crystal & symmetry & theory & volume [Å³ per atom] & lab value \\
\hline
SbAsO4 & C2/c & r2SCAN+D4 & 12 & SbAsO4 (P21/m): volume 14.65 Å³/atom (diffraction) \\